DFT results

Q: What does HSE give for CdZn3S3Te (space group P3m1)?
A: The computed smallest direct gap is 1.131 eV.

Q: What does LDA give for AgInCl3Br (space group P1)?
A: The lowest optical phonon at the zone centre (negative if imaginary) is 29.17 cm⁻¹.

Task: estimate the GGA-PBEsol result for Zn2GaNO2 (space group Cmc21).
Answer: hole mass (harmonic mean over directions) 0.562 m_e, shear modulus (Hill average) 57.36 GPa, Young's modulus (Hill average) 153.1 GPa, Poisson's ratio (Hill average) 0.335 and longitudinal speed of sound in a polycrystal 6.285 km/s

Task: estimate the HSE result for Ba4CuZn (space group P4/mmm).
Answer: density of states within about 0.2 eV of the Fermi level 1.041 states/eV per atom, shear modulus (Hill average) 9.78 GPa, Young's modulus (Hill average) 23.92 GPa, elastic constant C11 34.35 GPa, elastic constant C12 4.32 GPa and elastic constant C13 5.88 GPa

Task: estimate the PET-OMat-S (machine-learned potential) result for NbIrSi2 (space group Pmc21).
Answer: volume 15 Å³/atom

Q: What does HSE give for InGaB2N4 (space group I-42m) (+0.8% [001] uniaxial strain)?
A: The computed smallest direct gap is 3.230 eV.

Q: What does r²SCAN give for BePb2SSe2 (space group P-3m1)?
A: The density of states within about 0.2 eV of the Fermi level is 0.040 states/eV per atom.

Q: What does r²SCAN give for In2Se (space group R-3m) (same cell size and shape as In2S)?
A: The density of states within about 0.2 eV of the Fermi level is 0.293 states/eV per atom.

Q: What does MACE-MPA-0 (machine-learned potential) give for Gd3ScO (space group Pm-3m) (+2.4% equibiaxial strain in (001)) (remark: not the ground state)?
A: The energy relative to the unstrained cell is 8.880 meV/atom and the mean in-plane stress, positive in tension is 2.391 GPa.

Q: What does PET-OMAD-S (machine-learned potential) give for W2VSi6 (space group Fmmm)?
A: The formation energy is -0.5 eV/atom.

Task: estimate the TASK result for Mg4AlNbO8 (space group F-43m).
Answer: computed band gap 4.5 eV

When InN (F-43m) is measured, the highest zone-centre phonon is 457 cm⁻¹ (film, Raman scattering).
Q: What does GGA-PBEsol give for rock-salt InN (space group Fm-3m) (biaxially strained by -2.4% in the (110) plane, cell otherwise fixed) (remark: without LO-TO splitting)?
A: The highest zone-center phonon is 354 cm-1.

In the lab, TaNi3 (Pmmn) shows a volume of 12.22 Å³/atom (diffraction).
Task: estimate the LAK result for TaNi3 (space group Pm-3m).
Answer: volume 13 Å³/atom

Q: What does LDA give for CaSnTe2 (space group P4/mmm)?
A: The lowest optical phonon at the zone centre (negative if imaginary) is 29.69 cm⁻¹.

Task: estimate the GGA-PBEsol result for Mn2GeTe4 (space group I-42m).
Answer: lowest optical phonon at the zone centre (negative if imaginary) 33.78 cm⁻¹

Q: What does CAM-B3LYP give for chalcopyrite AgTlSe2 (-0.75% equibiaxial strain in (100))?
A: The energy relative to the unstrained cell is 0.485 meV/atom and the mean in-plane stress, positive in tension is -0.344 GPa.

Task: estimate the PBEsol+D3(BJ) result for Ca3W2O9 (space group R-3m).
Answer: volume 12 Å³/atom

Task: estimate the GGA-PBEsol result for MnAgF6 (space group R-3) (remark: doubtful).
Answer: largest spin moment on one atom 2.252 μB

Q: What does HSE give for Mg5Hg2S6Se (space group Imm2)?
A: The density is 3.912 g/cm³, the mean distance to the nearest neighbour is 2.487 Å, the lattice constant a is 4.095 Å, the lattice constant b is 4.099 Å, the lattice constant c is 40.16 Å and the mean distance from the Mg site to its 4 nearest neighbours is 2.472 Å.

Q: What does GGA-PBEsol give for Mg2CdZnTe4 (space group P-4m2) (at 6 GPa)?
A: The mean electronic relative permittivity is 7.096 and the long-wavelength refractive index (mean over directions) is 2.664.

Task: estimate the HISS+SOC result for Sc2HfInC (space group P4/mmm).
Answer: volume 18 Å³/atom

Q: What does LDA give for Mn2CoGe (space group F-43m) (-1% biaxial strain in the (001) plane)?
A: The density of states within about 0.2 eV of the Fermi level is 0.867 states/eV per atom, the mean Fermi velocity is 1.272 10⁵ m/s, the spin polarisation near the Fermi level is 86.53 %, the largest spin moment on one atom is 2.387 μB, the energy relative to the unstrained cell is 1.065 meV/atom and the mean in-plane stress, positive in tension is -1.672 GPa.

Task: estimate the r²SCAN result for KAgO2 (space group C2/c).
Answer: volume 20 Å³/atom

Q: What does optB88-vdW give for Ra2SeF2 (space group I4/mmm)?
A: The computed band gap is 2.6 eV.